We ran BLYP on Sc3BPb (space group Pm-3m) and found that its volume per atom is 21.3 Å^3/atom. In experiments on Sc3BPb (Pm-3m), the volume is 19.75 Å³/atom (diffraction).
We ran PET-OMat-S (machine-learned potential) on orthorhombic Ti2ZrSi2Ge (space group Cmmm, no. 65) ([100] axis strained uniaxially by +1.5%) and found that its volume per atom is 16.5 Å^3/atom.
When beta-Mg3As2 (space group P-3m1, no. 164) ((10-10) in-plane biaxial strain of -2%) is calculated with PBE+D3(BJ), the volume per atom is 20.6 Å^3/atom. In the lab, unstrained Mg3As2 (Pn-3m) shows a volume of 22.70 Å³/atom (diffraction).
When orthorhombic AlB7N8 (space group Imm2, no. 44) is calculated with GFN1-xTB (tight binding) (remark: doubtful: it relaxed to a cell whose proportions differ from the given one's by over 8%), the volume per atom is 10.6 Å^3/atom.
When hexagonal CdSiN2 (space group P-6m2, no. 187) is calculated with LDA, the volume per atom is 13.7 Å^3/atom.
When CaFeSi2O6 (space group C2/c) (-1% biaxial strain in the (100) plane) is calculated with PET-OMat-S (machine-learned potential), the volume per atom is 11.6 Å^3/atom. Experimentally, unstrained CaFeSi2O6 (C2/c) has a volume of 11.27 Å³/atom (diffraction).
When trigonal GaCaGeH (space group P3m1, no. 156) is calculated with r²SCAN, the volume per atom is 17.5 Å^3/atom. In the lab, GaCaGeH (P3m1) shows a volume of 17.90 Å³/atom (diffraction).
We ran GFN1-xTB (tight binding) on rhombohedral WS2 and found that its volume per atom is 16.9 Å^3/atom. In the lab, it shows a volume of 17.74 Å³/atom (diffraction).
We ran revPBE+D3(BJ) on trigonal ZnMg2O3 (space group P-3m1, no. 164) ([0001] axis strained uniaxially by +2%) and found that its volume per atom is 9.6 Å^3/atom.
We ran GGA-PBEsol on hexagonal-diamond Ge (space group P63/mmc) (-0.5% uniaxial strain along [11-20]) and found that its volume per atom is 22.9 Å^3/atom. In the lab, unstrained Ge (Fd-3m) shows a volume of 22.63 Å³/atom (diffraction).
When tetragonal TaSi5Ge6 (space group P-4m2, no. 115) (at 4 gigapascals) is calculated with GFN1-xTB (tight binding), the volume per atom is 21.8 Å^3/atom.
When Ta2O5 (space group Cm) (-1.6% uniaxial strain along [001]) is calculated with GGA-PBE, the volume per atom is 13.0 Å^3/atom. When unstrained Ta2O5 (Pmmm) is measured, the volume is 12.73 Å³/atom (diffraction).